First-principles data

Formula; Space group; System; Method; Remark; Result; lab value
MnNi5Fe2; I4/mmm; -1% biaxial strain in the (001) plane; PBEsol; -; "cell length a 3.473 Å; cell length c 14.22 Å; crystallographic density Dx 8.909 g/cc; mean NN distance 2.456 Å; minimum first-shell coordination distance d_min of Ni 2.456 Å; maximum first-shell bond length around nickel 2.496 Å"; -
Zr3Ru2Fe; P4/mmm; at 12 GPa; PBEsol; -; "cell length a 3.144 Å; cell length c 9.402 Å; crystallographic density Dx 9.499 g/cc; mean NN distance 2.710 Å; average first-shell bond length around the Zr site 2.857 Å"; -
Y5ScNi2Zn4; C2/m; +1% (001) biaxial strain; r²SCAN; -; "cell length a 10.02 Å; cell length b 7.001 Å; cell length c 7.601 Å; crystallographic density Dx 5.728 g/cc; mean NN distance 2.907 Å; minimum first-shell coordination distance d_min of Sc 2.964 Å"; -
Ti6W5Al; Immm; uniaxial strain ε = -3% along [100]; r²SCAN; -; "cell length a 4.411 Å; cell length b 6.413 Å; cell length c 13.48 Å; crystallographic density Dx 10.74 g/cc; mean NN distance 2.703 Å; minimum first-shell coordination distance d_min of Al 2.771 Å"; -
wurtzite CdS; P63mc; +0.5% uniaxial strain along [1-100]; HSE06; -; "cell length a 4.186 Å; cell length c 6.771 Å; crystallographic density Dx 4.687 g/cc; mean NN distance 2.550 Å; minimum first-shell coordination distance d_min of S 2.550 Å; maximum first-shell bond length around sulfur 2.556 Å"; "unstrained CdS (P63mc): a = 5.83 Å; unstrained CdS (greenockite, hexagonal, P63mc): density 4.82 g/cm³"
GaAl3N3As; P3m1; -; r²SCAN; -; "cell length a 3.311 Å; cell length c 11.09 Å; crystallographic density Dx 4.220 g/cc; mean NN distance 1.973 Å"; -
Pt2Si3; P6_3/mmc; under 12 GPa pressure; r²SCAN; -; "cell length a 3.827 Å; cell length c 11.84 Å; crystallographic density Dx 10.49 g/cc; mean NN distance 2.417 Å; minimum first-shell coordination distance d_min of Pt 2.377 Å; maximum first-shell bond length around platinum 2.658 Å"; Pt2Si3 (P63/mmc): a = 3.841, c = 11.924 Å (film, X-ray diffraction)
Ba3ZrTi2O9; Amm2; under 12 GPa pressure; r²SCAN; -; "cell length a 4.006 Å; cell length b 5.626 Å; cell length c 16.88 Å; crystallographic density Dx 6.486 g/cc; mean NN distance 2.119 Å; minimum first-shell coordination distance d_min of Zr 2.003 Å"; -
In2Al6Sb5As3; P3m1; -; r²SCAN; -; "cell length a 4.297 Å; cell length c 28.36 Å; crystallographic density Dx 4.487 g/cc; mean NN distance 2.598 Å; minimum first-shell coordination distance d_min of As 2.462 Å; maximum first-shell bond length around arsenic 2.662 Å"; -
Sn3CGe2; P-4m2; -; r²SCAN; -; "cell length a 4.069 Å; cell length c 17.44 Å; crystallographic density Dx 5.905 g/cc; mean NN distance 2.461 Å; minimum first-shell coordination distance d_min of Sn 2.332 Å; maximum first-shell bond length around tin 2.599 Å"; -
Pt8SeS7; P1; -; HSE06; -; "cell length a 6.447 Å; cell length b 6.483 Å; cell length c 6.635 Å; crystallographic density Dx 11.16 g/cc; mean NN distance 2.322 Å; minimum first-shell coordination distance d_min of S 2.298 Å"; -
Sr4PdAu3; Pmm2; uniaxial strain ε = -0.75% along [001]; r²SCAN; -; "cell length a 4.322 Å; cell length b 4.685 Å; cell length c 11.44 Å; crystallographic density Dx 7.515 g/cc; mean NN distance 3.066 Å; minimum first-shell coordination distance d_min of Au 2.872 Å"; -
Ti2Cu3Ag3; Pmm2; -1.2% (001) biaxial strain; r²SCAN; -; "cell length a 4.425 Å; cell length b 5.634 Å; cell length c 4.714 Å; crystallographic density Dx 8.618 g/cc; mean NN distance 2.677 Å; minimum first-shell coordination distance d_min of Ti 2.671 Å"; -
Mg3Hg3Se4Te2; P3m1; under 1 GPa pressure; r²SCAN; -; "cell length a 4.376 Å; cell length c 21.29 Å; crystallographic density Dx 5.858 g/cc; mean NN distance 2.631 Å; minimum first-shell coordination distance d_min of Mg 2.555 Å; maximum first-shell bond length around magnesium 2.782 Å"; -
Ni7Au2; P-31m; -; PBEsol; -; "cell length a 4.497 Å; cell length c 6.188 Å; crystallographic density Dx 12.33 g/cc; mean NN distance 2.461 Å"; -
C26H12S8; P-1; -; rVV10; -; "cell length a 5.987 Å; cell length b 13.45 Å; cell length c 15.23 Å; crystallographic density Dx 1.670 g/cc; mean NN distance 1.293 Å"; a = 6.033, b = 13.627, c = 15.26 Å (single crystal, 113 K, single-crystal X-ray diffraction, on the paper's own axes)
Mn2Pd4InSn; R-3m; no spin; PBEsol; -; "cell length a 4.388 Å; cell length c 21.67 Å; crystallographic density Dx 10.61 g/cc; mean NN distance 2.645 Å"; -
Ga3In4As4Sb3; R3m; -2% (0001) biaxial strain; r²SCAN; -; "cell length a 4.244 Å; cell length c 74.92 Å; crystallographic density Dx 5.684 g/cc; mean NN distance 2.547 Å; minimum first-shell coordination distance d_min of In 2.618 Å; maximum first-shell bond length around indium 2.831 Å"; -
C5H12N2S; P2_1/c; under 1 GPa pressure; r2SCAN+D3(BJ); doubtful: two programs disagree under rVV10; "cell length a 8.738 Å; volumetric strain -7.305 %"; -
Sc4P2SbAsO16; Immm; -1.2% uniaxial strain along [010]; r²SCAN; -; "cell length a 6.360 Å; cell length b 6.598 Å; cell length c 11.74 Å; crystallographic density Dx 4.681 g/cc; mean NN distance 1.809 Å; minimum first-shell coordination distance d_min of Sb 1.893 Å"; -
Mn2FePtNi8; Cm; +1.6% (100) biaxial strain; PBEsol; -; "cell length a 8.616 Å; cell length b 5.111 Å; cell length c 6.245 Å; crystallographic density Dx 10.03 g/cc; mean NN distance 2.481 Å; minimum first-shell coordination distance d_min of Pt 2.499 Å"; -
tetragonal CaTiO3; -; -; r²SCAN; -; "cell length a 5.372 Å; cell length c 7.794 Å; crystallographic density Dx 4.014 g/cc; mean NN distance 2.046 Å; minimum first-shell coordination distance d_min of Ti 1.949 Å; maximum first-shell bond length around titanium 1.950 Å"; "a = 5.498, c = 7.783 Å (tetragonal, high-temperature phase, between 1498 and 1634 K); CaTiO3 (orthorhombic, Pnma): density 4.1 g/cm³"
Hf3Zr3PtSb2; P-62m; -; r²SCAN; -; "cell length a 7.786 Å; cell length c 3.693 Å; crystallographic density Dx 10.69 g/cc; mean NN distance 2.851 Å; minimum first-shell coordination distance d_min of Hf 2.673 Å; maximum first-shell bond length around hafnium 2.673 Å"; -
SrAg2GeSi; I4mm; -; PBEsol; -; "cell length a 4.379 Å; cell length c 10.52 Å; crystallographic density Dx 6.652 g/cc; mean NN distance 2.649 Å"; -
C16H8N2; P-1; at 1 GPa; r2SCAN+D3(BJ); -; "cell length a 3.640 Å; cell length b 8.118 Å; cell length c 8.880 Å; crystallographic density Dx 1.542 g/cc; mean NN distance 1.169 Å; minimum first-shell coordination distance d_min of H 1.080 Å"; C16H8N2 (P-1): a = 3.798, b = 8.391, c = 9.099 Å (103 K, X-ray diffraction, on the paper's own axes)
Ag2Li2TiS4; I-42m; +2% uniaxial strain along [001]; HSE06; -; "cell length a 5.880 Å; cell length c 11.16 Å; crystallographic density Dx 3.491 g/cc; mean NN distance 2.370 Å; minimum first-shell coordination distance d_min of Ti 2.258 Å; maximum first-shell bond length around titanium 2.258 Å"; -
La2GeI2; R-3m; under 8 GPa pressure; rev-vdW-DF2; -; "cell length a 4.205 Å; cell length c 30.34 Å; crystallographic density Dx 6.480 g/cc; mean NN distance 3.038 Å; minimum first-shell coordination distance d_min of I 3.166 Å; maximum first-shell bond length around iodine 3.166 Å"; La2GeI2 (R-3m) at ambient pressure: a = 4.465, c = 32.591 Å (diffraction)
HfPtSe4; P1; -; r2SCAN+D3(BJ); -; "cell length a 7.176 Å; cell length b 7.189 Å; cell length c 11.59 Å; crystallographic density Dx 8.096 g/cc; mean NN distance 2.544 Å"; -
Cr3GaC2; P6_3/mmc; -; r²SCAN; -; "cell length a 2.972 Å; cell length c 16.90 Å; crystallographic density Dx 6.416 g/cc; mean NN distance 2.100 Å"; -
Cu6V2S4TeSe3; Cm; +0.5% (001) biaxial strain; r²SCAN; -; "cell length a 13.38 Å; cell length b 8.014 Å; cell length c 7.644 Å; crystallographic density Dx 4.790 g/cc; mean NN distance 2.280 Å; minimum first-shell coordination distance d_min of Se 2.338 Å"; -
wurtzite-derived Mg2PN3; -; uniaxial strain ε = +1.2% along [010]; HSE06; -; "cell length a 9.678 Å; cell length b 5.709 Å; cell length c 4.667 Å; crystallographic density Dx 3.132 g/cc; mean NN distance 1.776 Å; minimum first-shell coordination distance d_min of P 1.613 Å"; Mg2PN3 (Cmc21): a = 9.759, b = 5.635, c = 4.743 Å (diffraction, on the paper's own axes)
2H delafossite AgAlO2; -; -; HSE06; -; "cell length a 2.889 Å; cell length c 12.22 Å; crystallographic density Dx 6.276 g/cc; mean NN distance 1.966 Å"; a = 2.896, c = 12.219 Å (2H, single crystal, X-ray diffraction)